{"formula": "wilkmanite (trinickel tetraselenide)", "sg": "C2/m, no. 12", "experimental value": "a = 12.15 Å (powder, diffraction, on the paper's own axes), density = 6.88 g/cm³ (wilkmanite)", "xc": "PBEsol", "cell parameter a [Å]": 11.69, "lattice constant b [Å]": 3.634, "unit cell dimension c [Å]": 6.120, "density [g cm⁻³]": 7.309, "mean NN distance [Å]": 2.390, "∠(a, c) of the conventional cell [°]": 120.7}
{"formula": "strontium titanium oxide", "sg": "P4/mmm, no. 123", "case": "with -0.75% equibiaxial strain applied parallel to (001)", "xc": "PBEsol", "cell parameter a [Å]": 3.867, "unit cell dimension c [Å]": 3.914}
{"formula": "ScTaFe3Pt3", "sg": "P-4m2, no. 115", "case": "with -1% equibiaxial strain applied parallel to (001)", "xc": "PBE", "cell parameter a [Å]": 3.809, "unit cell dimension c [Å]": 8.024}
{"formula": "tantalum monocarbide", "case": "slab model of the (001) surface, with a thickness of about 13 Å", "xc": "PBE", "cell parameter a [Å]": 3.167, "mean NN distance [Å]": 2.182, "height difference Δz between the highest and lowest atoms [Å]": 11.32}
{"formula": "rhenium trioxide", "sg": "P6322, no. 182", "case": "Nb_Re defect, 16.7% Nb-doped, under +1.5% (0001) epitaxial strain", "xc": "PBEsol", "cell parameter a [Å]": 4.920, "unit cell dimension c [Å]": 4.461, "average bond length at the dopant site (6 nearest neighbors) [Å]": 1.972, "relative change in volume per atom [%]": 1.429}
{"formula": "scheelite-type calcium selenate", "experimental value": "a = 5.047, c = 11.664 Å (tetragonal)", "xc": "r2SCAN", "cell parameter a [Å]": 5.055, "unit cell dimension c [Å]": 11.63}
{"formula": "TlBiF4", "sg": "P-421m", "xc": "PBE", "cell parameter a [Å]": 5.777, "unit cell dimension c [Å]": 8.132, "density [g cm⁻³]": 5.989, "mean NN distance [Å]": 2.311, "average bond length from Tl to its 6 closest atoms [Å]": 2.840}
{"formula": "NbMoS2Se2", "sg": "P3m1, no. 156", "case": "As_Se defect (next to 3 Mo), 1-in-8 replacement", "xc": "PBE+D3(BJ)", "cell parameter a [Å]": 3.290, "unit cell dimension c [Å]": 12.15, "average bond length at the dopant site (3 nearest neighbors) [Å]": 2.567, "relative change in volume per atom [%]": -0.595}
{"formula": "Ba2NiWO6", "sg": "Fm-3m", "experimental value": "a = 8.075 Å (polycrystal, powder X-ray diffraction)", "xc": "PBEsol", "cell parameter a [Å]": 8.009, "density [g cm⁻³]": 7.928, "mean NN distance [Å]": 2.127, "average bond length from Ba to its 12 closest atoms [Å]": 2.832}
{"formula": "ReSTe", "sg": "P63mc, no. 186", "xc": "PBE+D3(BJ)", "cell parameter a [Å]": 3.228, "unit cell dimension c [Å]": 13.08, "density [g cm⁻³]": 9.731, "mean NN distance [Å]": 2.496, "average layer-to-layer distance [Å]": 6.541}
{"formula": "ZnHf2N3I", "sg": "P4/mmm, no. 123", "xc": "r2SCAN", "cell parameter a [Å]": 3.173, "unit cell dimension c [Å]": 10.43, "density [g cm⁻³]": 9.349, "mean NN distance [Å]": 2.281, "average bond length from Zn to its 6 closest atoms [Å]": 2.226}
{"formula": "ScVS2Se2", "sg": "P3m1, no. 156", "xc": "PBE+D3(BJ)", "cell parameter a [Å]": 3.330, "unit cell dimension c [Å]": 12.48}
{"formula": "Mg2CdZnS2O2", "sg": "Pm, no. 6", "xc": "r2SCAN", "cell parameter a [Å]": 5.880, "lattice constant b [Å]": 3.707, "unit cell dimension c [Å]": 6.268, "density [g cm⁻³]": 3.922, "mean NN distance [Å]": 2.100, "∠(a, c) of the conventional cell [°]": 91.84}
{"formula": "Ga3AlP4", "sg": "Amm2, no. 38", "case": "S_P defect (next to 4 Ga), 1-in-16 replacement", "xc": "PBE", "cell parameter a [Å]": 3.931, "lattice constant b [Å]": 7.800, "unit cell dimension c [Å]": 10.94, "average bond length at the dopant site (4 nearest neighbors) [Å]": 2.476, "relative change in volume per atom [%]": 0.379}
{"formula": "perovskite potassium magnesium trifluoride", "case": "Bi_Mg defect, 25% Bi substitution", "xc": "PBEsol", "cell parameter a [Å]": 4.172, "average bond length at the dopant site (6 nearest neighbors) [Å]": 2.350, "relative change in volume per atom [%]": 14.39}
{"formula": "ZrTaNb2N4", "sg": "P3m1, no. 156", "case": "with -2.4% equibiaxial strain applied parallel to (0001)", "xc": "LDA", "cell parameter a [Å]": 2.909}
{"formula": "bct tin", "sg": "I4/mmm, no. 139", "case": "Pb_Sn defect, 3.12% Pb substitution", "xc": "r2SCAN", "cell parameter a [Å]": 4.044, "unit cell dimension c [Å]": 3.347, "average bond length at the dopant site (10 nearest neighbors) [Å]": 3.408, "relative change in volume per atom [%]": 0.911}
{"formula": "GST124", "sg": "R3m, no. 160", "experimental value": "GeSb2Te4 (stable, layered, R-3m): density = 6.467 g/cm³ (calculated from lattice parameters)", "xc": "rev-vdW-DF2", "cell parameter a [Å]": 4.284, "unit cell dimension c [Å]": 41.22, "density [g cm⁻³]": 6.286, "mean NN distance [Å]": 2.992, "average layer-to-layer distance [Å]": 13.74}
{"formula": "ZnTlGaO4", "sg": "R3m", "case": "Fe substituting for Zn, 1 in 4", "xc": "PBEsol", "cell parameter a [Å]": 3.401, "unit cell dimension c [Å]": 25.93, "average bond length at the dopant site (4 nearest neighbors) [Å]": 1.945, "relative change in volume per atom [%]": 0.802}
{"formula": "Cs2AgSbCl6 double perovskite", "sg": "Fm-3m", "experimental value": "a = 10.664 Å (single crystal, 213 K, single-crystal X-ray diffraction)", "xc": "PBEsol", "cell parameter a [Å]": 10.57, "density [g cm⁻³]": 3.979, "mean NN distance [Å]": 2.861, "average bond length from Cs to its 12 closest atoms [Å]": 3.738}
{"formula": "Y2GeSiO7", "sg": "Cm, no. 8", "case": "Cl_O defect (site 5 of 5), 1-in-21 replacement", "xc": "PBE", "cell parameter a [Å]": 7.059, "lattice constant b [Å]": 9.131, "unit cell dimension c [Å]": 4.985, "average distance from the impurity site to its closest neighbour [Å]": 2.103, "relative change in volume per atom [%]": 2.541}
{"formula": "AlGaAs2", "sg": "P3m1, no. 156", "xc": "PBEsol", "cell parameter a [Å]": 3.996, "unit cell dimension c [Å]": 6.579, "density [g cm⁻³]": 4.500, "mean NN distance [Å]": 2.451, "average bond length from Al to its 4 closest atoms [Å]": 2.453}
{"formula": "beta-indium monoselenide", "case": "I_Se defect, 1-in-16 replacement", "xc": "PBE+D3(BJ)", "cell parameter a [Å]": 4.060, "unit cell dimension c [Å]": 16.88, "average bond length at the dopant site (3 nearest neighbors) [Å]": 2.977, "relative change in volume per atom [%]": 1.468}
{"formula": "Mo3WSi8", "sg": "Immm, no. 71", "xc": "PBE", "cell parameter a [Å]": 4.558, "lattice constant b [Å]": 7.878, "unit cell dimension c [Å]": 9.116, "density [g cm⁻³]": 7.064, "mean NN distance [Å]": 2.607, "minimum atomic pair distance r_min [Å]": 2.595}